Simulation summary

- perovskite cadmium metatitanate (#62): PBEsol average volume per atom 10.9 Å³/atom [measured: CdTiO3 (Pna21): volume 11.03 Å³/atom (diffraction)]
- Cd₅S₄Se (#87): HSE03 photon energy at which the absorption coefficient reaches 10 μm⁻¹ 3.012 eV, reflectance R at λ = 589 nm 25.88 %, real part of the complex refractive index at 589 nm 3.071, Im(ñ) at 589 nm 0.007, real part of the complex refractive index at 193 nm 1.607, Im(ñ) at 193 nm 1.974